Calculated properties

Task: estimate the r2SCAN+rVV10 result for BaSI (Immm).
Answer: bulk modulus B0 21 GPa

Task: estimate the DFT (r2SCAN) result for Fe3Al2Si3 (P-1).
Answer: bulk modulus B0 187 GPa
Measurements on it find a bulk modulus of 152 GPa (polycrystal, 98% dense, ultrasonic sound velocities).

Q: What does DFT (r2SCAN) give for ScTi₂Pb (Cmcm)?
A: The bulk modulus B0 is 89 GPa.

Q: What does DFT (r2SCAN) give for Tb₇MnBr₁₂ (R-3)?
A: The bulk modulus B0 is 20 GPa.

Q: What does r2SCAN+U give for double perovskite Ca₂FeMoO₆?
A: The bulk modulus B0 is 149 GPa.

Q: What does DFT (r2SCAN) give for Ta₂AlC MAX phase (P6₃/mmc)?
A: The bulk modulus B0 is 208 GPa.
As measured, it has a bulk modulus of 251 GPa (MAX phase).

Task: estimate the DFT (r2SCAN) result for Y₂Ni₅Cu₅ (Pmmm).
Answer: bulk modulus B0 147 GPa

Task: estimate the DFT (r2SCAN) result for NbMoB (Cmcm).
Answer: bulk modulus B0 269 GPa

Task: estimate the DFT (r2SCAN) result for Mg6InGa3 (P21/m).
Answer: bulk modulus B0 49 GPa

Task: estimate the DFT (r2SCAN) result for Co₃Al₂B₂ (P2/m).
Answer: bulk modulus B0 205 GPa

Q: What does DFT (r2SCAN) give for Y3GaTe2 (Immm)?
A: The bulk modulus B0 is 60 GPa.

Task: estimate the r2SCAN+U result for Co₂P₃O₁₀ (P-1).
Answer: bulk modulus B0 46 GPa

Q: What does DFT (r2SCAN) give for SbO(PO₄) (P2₁2₁2₁)?
A: The bulk modulus B0 is 81 GPa.

Q: What does DFT (r2SCAN) give for Ta₂Ga (I4/mcm)?
A: The bulk modulus B0 is 204 GPa.

Q: What does DFT (r2SCAN) give for Nb₂Te₂Se (P2₁/m)?
A: The bulk modulus B0 is 26 GPa.

Q: What does DFT (r2SCAN) give for PuPd₈ (I4/mmm)?
A: The bulk modulus B0 is 165 GPa.